DFT results

Mg2Hf2Pt3 [R3m], neutral Pt vacancy (site 1 of 3), 28-atom cell, from the pure elements by MS-B86bl (remark: doubtful: it includes the strain energy of another functional's geometry) → formation energy 3.83 eV
Ca4Mg3 [R-3], (11-20) surface, 14.9 Å film by HSEsol → work function 2.87 eV
zircon-type LuO4V [I4_1/amd], scandium-on-lutetium substitution, 1 in every 8 substituted by vdW-DF2 (remark: doubtful: it includes the strain energy of another functional's geometry) → substitution energy 0.71 eV
HfO2 [C2/m], (001) surface, 8.1 Å film by DFT-HSE06 → mean distance to the nearest neighbour 1.951 Å, distance between the film's outermost nuclei 7.004 Å, shortest distance between two atoms 1.927 Å
Sb2SiZr6 [P31m], tantalum-on-zirconium substitution (12-fold site), 1 in every 18 substituted by WC (remark: doubtful: it includes the strain energy of another functional's geometry) → substitution energy 0.93 eV
V2AlC MAX phase [P63/mmc] by SOGGA → density of states within about 0.4 eV of the Fermi level 0.531 states/eV per atom
(1 0 0) Al4IrNi2Pt surface [I4mm], t_film = 10.1 Å by DFT-HSE06 → density of states within about 0.2 eV of the Fermi level 0.275 states/eV per atom
(11-20) AuBiSn2 surface [R-3m], t_film = 8.5 Å by DFT-r2SCAN → mean distance to the nearest neighbour 2.861 Å, distance between the film's outermost nuclei 6.838 Å, shortest distance between two atoms 2.794 Å
AsIn4PSb2 [P-4m2], tin-on-antimony substitution, 1 in every 8 substituted by DFT-HSE06 → calculated gap between filled and empty levels 0.000 eV, largest spin moment on one atom 0.223 μB
(1 0 0) Mo4TaW3 surface [Immm], t_film = 7.9 Å by r2SCAN+SOC (remark: doubtful: it includes the strain energy of another functional's geometry) → surface energy 3.82 J/m2
Hf2N2O [P2_1/m] by DFT-r2SCAN → calculated band gap 1.58 eV
CsK2Br3 [Immm], (010) surface, 6.9 Å film by DFT-PBEsol → calculated band gap 4.38 eV
MgRh2 [P63/mmc] by DFT-r2SCAN → density of states within about 0.4 eV of the Fermi level 0.744 states/eV per atom
EuMg2Sb2 [P-3m1], arsenic-on-antimony substitution, dopant: As, 25% by SCAN+rVV10 → density of states within about 0.4 eV of the Fermi level 1.240 states/eV per atom, spin polarisation near the Fermi level 99.34 %, net spin moment of the cell 14 μB, largest spin moment on one atom 6.649 μB
C4NTi4W [R-3m], phosphorus-on-nitrogen substitution, 1 in every 4 substituted by DFT-r2SCAN → density of states within about 0.4 eV of the Fermi level 0.316 states/eV per atom
Ag5Al7Sr [Imm2] by r2SCAN+SOC (remark: doubtful: it includes the strain energy of another functional's geometry) → formation energy -0.16 eV/atom
Mo5Nb6W [Immm] by DFT-r2SCAN → lattice constant a 4.556 Å, lattice constant b 6.446 Å, lattice constant c 13.65 Å, density 10.11 g/cm³, mean distance to the nearest neighbour 2.785 Å, shortest distance between two atoms 2.784 Å
AgMgSr6, (100)-oriented slab, ~9 Å thick ({110} of the parent tetragonal lattice), outermost Mg replaced by Zn by DFT-r2SCAN → work function 2.59 eV
Pt4S2Se3Te3 [Cm], nanosheet, layer count 1 by HISS → calculated band gap 0.78 eV
As3Ga8Sb5 [Amm2], tellurium-on-antimony substitution (site 3 of 4), 1 in every 10 substituted by DFT-r2SCAN → lattice constant a 4.247 Å, lattice constant b 8.487 Å, lattice constant c 23.80 Å, mean distance from the doped site to its 4 nearest neighbours 2.743 Å, change in volume per atom 1.272 %
InS [R-3m] by PET-MAD-S 1.6+D3(BJ) (machine-learned potential) → volume 26.3 Å³/atom; vs measured: InS (Pnnm): volume = 23.29 Å³/atom (diffraction)
LaMg2Si2 [I4/mmm] by mBEEF → density of states within about 0.4 eV of the Fermi level 0.411 states/eV per atom
CoH3Lu [Cmcm], neutral vacancy on the hydrogen sublattice (4-fold site), simulation box of 30 atoms by DFT-PBEsol → density of states within about 0.4 eV of the Fermi level 0.256 states/eV per atom
CaCu4In8 [C2/m], neutral vacancy on the indium sublattice (site 2 of 4), 26-atom supercell, referenced to the pure elements by PET-OMat-S (machine-learned potential) → formation energy 0.35 eV
La2MgNi3Sb4 [P-4m2], neutral interstitial antimony, simulation box of 30 atoms by TM → density of states within about 0.4 eV of the Fermi level 0.451 states/eV per atom
Cd2S5SeZn4 [Cm], neutral selenium antisite on the sulfur site (site 4 of 5), simulation box of 36 atoms by DFT-HSE06 → mean outward shift of the defect site's first shell of neighbours 0.084 Å, largest shift of a host atom 0.090 Å
Ga5Al3Sb8 [Cm], Si substituting for Ga (site 2 of 3), 20% Si by DFT-HSE06 → calculated widest gap near the Fermi level 0.465 eV, calculated gap between filled and empty levels 0.000 eV
Mg2Zn3Se5 [I-4m2] by DFT-PBEsol (remark: without LO-TO splitting) → highest zone-center phonon frequency 342 cm-1
Y4SiGeTe2 [P2/m], As substituting for Te (site 1 of 2), 1 in 8 by DFT-r2SCAN → lattice constant a 7.322 Å, lattice constant b 4.221 Å, lattice constant c 7.476 Å, mean distance from the doped site to its 6 nearest neighbours 3.006 Å, change in volume per atom -1.424 %
Sc3SbSe2 [C2/c], Te substituting for Se (site 1 of 2), 1 in 12 by DFT-r2SCAN → density of states within about 0.4 eV of the Fermi level 0.553 states/eV per atom
(0 0 1) NiSi2Zr surface [Cmcm], t_film = 13.4 Å by SG4 (remark: doubtful: it includes the strain energy of another functional's geometry) → surface energy 1.78 J/m2
Ag6Mg8Sn, (10-11)-oriented slab, approximately 13 Å thick, indexed in the ordered unit cell, with Pd on the outermost Ag sites by DFT-PBEsol → calculated band gap 0.00 eV